DFT results

Within r²SCAN, Pb<sub>2</sub>La<sub>2</sub>O<sub>7</sub> in Fd-3m, cubic is found to have a volume per atom of 15.2 A^3/atom. Rh<sub>3</sub>CuSb<sub>2</sub> in P-3m1, trigonal was studied in r2SCAN+rVV10, where its E<sub>form</sub> equals -0.24 eV/atom. Within r2SCAN, from the optical spectrum, CaGaSn in Pnma is found to have a Drude plasma energy ħω_p of 3.72 eV. Sb<sub>2</sub>O<sub>3</sub> (antimony(III) oxide) in Pnma, orthorhombic was studied in r2SCAN+rVV10, where its E<sub>form</sub> equals -1.43 eV/atom. Experimentally, Sb2O3 (phase not stated) has a formation enthalpy of -1.4697 eV/atom (298 K). LuAg<sub>2</sub>ScO<sub>4</sub> in P2/m, monoclinic was studied in r²SCAN, where its static dielectric constant equals 11.7. Within r2SCAN+rVV10, NaCrSe<sub>2</sub> in R-3m, rhombohedral (remark: the magnetic order is undecided) is found to have a maximum atomic magnetic moment μ<sub>max</sub> of 2.96 μ_B, a net magnetization of 0.43 T and a ferromagnetic stabilization energy relative to the lowest competing magnetic order of 0.0 meV per magnetic atom. Experiment gives it an ordered moment of 2.3 μB (for Cr, neutron diffraction) and a saturation moment per atom of 0.75 μB (single crystal, in a saturating field, 2 K, SQUID magnetometry). RbCaBr3 in Pnma was studied in r2SCAN+rVV10, where its D<sub>calc</sub> equals 3.55 g/cm^3, its E<sub>compound</sub> − E<sub>competing</sub> phases equals 6 meV per atom and its E<sub>coh</sub> per atom equals 3.71 eV/atom. TlScSe<sub>2</sub> in R-3m, rhombohedral was studied in HSE, where its theoretical minimum vertical gap between the valence and conduction bands equals 1.94 eV. Within r²SCAN, CsPd<sub>2</sub>H<sub>4</sub> in P4/mmm, tetragonal is found to have a magnetic moment of 0.00 Bohr magnetons per atom. KAg2SbS4 in I-42m was studied in r2SCAN+rVV10, where its effective hole mass m<sub>h</sub>* along the direction of largest mass equals 0.99 m_0, its VB1–VB2 splitting at the VBM equals 1.32 eV, its minimum energy separation to the next conduction band for states near the CBM equals 2.02 eV, its smallest energy separation to the next band among states near the valence band maximum equals 1.16 eV, its abs(E<sub>c</sub>↑ − E<sub>c</sub>↓) equals 0.00 eV and its magnitude of the exchange splitting of the valence band edge equals 0.00 eV. GaZrS<sub>3</sub> in P3m1, trigonal was studied in r2SCAN+rVV10, where its D<sub>calc</sub> equals 3.79 g/cm^3, its E<sub>compound</sub> − E<sub>competing</sub> phases equals 6 meV per atom and its E<sub>coh</sub> per atom equals 5.03 eV/atom. BiI<sub>2</sub>Cl in Immm, orthorhombic was studied in r2SCAN+D4, where its smallest energy separation to the next band among states near the valence band maximum equals 0.20 eV, its smallest principal effective mass of holes equals 1.27 m_0, its effective hole mass m<sub>h</sub>* along the direction of largest mass equals 1.58 m_0, its VB1–VB2 splitting at the VBM equals 0.73 eV and its average in-plane m<sub>e</sub>* equals 0.17 m_0.